Computed values

compound, symmetry, system, theory, remark, result, experiment
Na2LiSc3S6, P2/m, "Sb substituting for Sc (site 1 of 2), 1 in 6", PBEsol, -, theoretical max. energy gap near EF 0.366 eV; theoretical occupied-unoccupied gap 0.366 eV, -
Sn3Ge2SiN8, Pm, "V substituting for Sn (site 1 of 3), 11.1% V", LDA, "doubtful: the moment doesn't fit the electron count, so bands are partly filled on this k-mesh", theoretical max. energy gap near EF 1.289 eV; theoretical occupied-unoccupied gap 0.000 eV, -
B3As2Sb, "Imm2, No. 44", "point defect Te_As, 1 in 10", LDA, -, theoretical max. energy gap near EF 0.716 eV; theoretical occupied-unoccupied gap 0.000 eV, -
GeSi3, P3m1, "Al substituting for Si (site 8 of 9), 1 in 36", HSEsol, -, theoretical max. energy gap near EF 0.937 eV; theoretical occupied-unoccupied gap 0.000 eV, -
AlB3N2P2, "Cm, No. 8", "neutral point defect Vac_B (site 1 of 3), 32-atom cell", HSE06@PBE, doubtful, theoretical max. energy gap near EF 0.941 eV, -
BiSbTe3, "P-1, No. 2", -, HSE06@PBE, -, theoretical max. energy gap near EF 0.480 eV; theoretical occupied-unoccupied gap 0.480 eV, -
cubic diamond (carbon), -, "point defect Si_C, 1 in 54", BLYP, -, theoretical max. energy gap near EF 4.175 eV; theoretical occupied-unoccupied gap 4.175 eV, "undoped C (diamond, Fd-3m): band gap 5.4 eV (298 K)"
Al4P2AsSb, "P1, No. 1", -, HSE06@PBE, -, theoretical max. energy gap near EF 1.404 eV; theoretical occupied-unoccupied gap 1.404 eV, -
Al4TeSeS2, "P3m1, No. 156", -, r2SCAN+D3(BJ), -, theoretical max. energy gap near EF 0.843 eV; theoretical occupied-unoccupied gap 0.843 eV, -
ZrSnSe4, -, "neutral point defect Se_Sn in a sheet, 36-atom cell", HSE06, -, theoretical max. energy gap near EF 0.432 eV, -
CdZnSSe, "P3m1, No. 156", -, HSE06@PBE, -, theoretical max. energy gap near EF 1.512 eV; theoretical occupied-unoccupied gap 1.512 eV, "Cd0.5Zn0.5S0.5Se0.5 (wurtzite, P63mc): band gap 2.45 eV (film, 300 K, optical transmission)"
GeSi4, R3m, -, PBEsol, -, theoretical max. energy gap near EF 0.401 eV; theoretical occupied-unoccupied gap 0.401 eV, "Si0.8Ge0.2 (alloy, amorphous): optical gap 1.62 eV (film, hydrogenated (a-Si1-xGex:H), glow discharge)"
SiPBr, "Ima2, No. 46", -, HSE06@PBE, -, theoretical max. energy gap near EF 1.654 eV; theoretical occupied-unoccupied gap 1.654 eV, -
HfZrS4, P2/m, -, PBE0@PBE, -, theoretical max. energy gap near EF 2.522 eV; theoretical occupied-unoccupied gap 2.522 eV, -
Ga4Al4P5As3, "Cm, No. 8", "point defect Si_P (site 2 of 5), 1 in 10", LDA, -, theoretical max. energy gap near EF 0.959 eV; theoretical occupied-unoccupied gap 0.000 eV, -
Ga5PAs4, Cm, "Se substituting for As (site 1 of 4), 1 in 20", PBEsol, -, theoretical max. energy gap near EF 0.570 eV; theoretical occupied-unoccupied gap 0.000 eV, "GaP0.2As0.8 (alloy, F-43m): band gap 1.67 eV (polycrystal, 1e+17 carriers per cm³, 300 K, direct, electroreflectance)"
Ta2NbVO10, Pm, -, PBEsol0, -, theoretical max. energy gap near EF 3.500 eV; theoretical occupied-unoccupied gap 3.500 eV, -
Ga3AlN2P2, "Cm, No. 8", "neutral point defect Vac_Ga (next to 2 N), 32-atom cell", r2SCAN, -, theoretical max. energy gap near EF 0.648 eV; theoretical occupied-unoccupied gap 0.000 eV, -
ordered Hf0.75Zr0.25O2, "P2/m, No. 10", -, HSE06, -, theoretical max. energy gap near EF 5.454 eV; theoretical occupied-unoccupied gap 5.454 eV, -
gallium(III) phosphide, -, "neutral point defect P_Ga, 32-atom cell", HSE06+D3(BJ), -, theoretical max. energy gap near EF 0.877 eV; theoretical occupied-unoccupied gap 0.632 eV, "undoped GaP (sphalerite, F-43m): band gap 2.35 eV (298 K)"
GaAlB2N4, "P3m1, No. 156", "neutral point defect Vac_N (next to 4 B), 32-atom cell", PBE, -, theoretical max. energy gap near EF 0.790 eV; theoretical occupied-unoccupied gap 0.000 eV, -
bismuth(III) selenide, "Pnma, No. 62", "point defect Cr_Bi (site 1 of 2), 12.5% Cr", r2SCAN+rVV10, -, theoretical max. energy gap near EF 0.687 eV; theoretical occupied-unoccupied gap 0.687 eV, "undoped Bi2Se3 (tetradymite, R-3m): band gap 0.27 eV (298 K)"
germanium monoselenide, -, ultrathin sheet, HSE06@PBE, -, theoretical max. energy gap near EF 1.313 eV; theoretical occupied-unoccupied gap 1.313 eV, -
ordered Ga1.5Al0.5O3, "Cm, No. 8", "point defect Zn_Ga (site 2 of 3), 16.7% Zn", PBE, -, theoretical max. energy gap near EF 2.695 eV; theoretical occupied-unoccupied gap 0.000 eV, "Ga1.5Al0.5O3 (alloy, monoclinic beta, C2/m): band gap 5.15 eV (film, XPS energy loss onset)"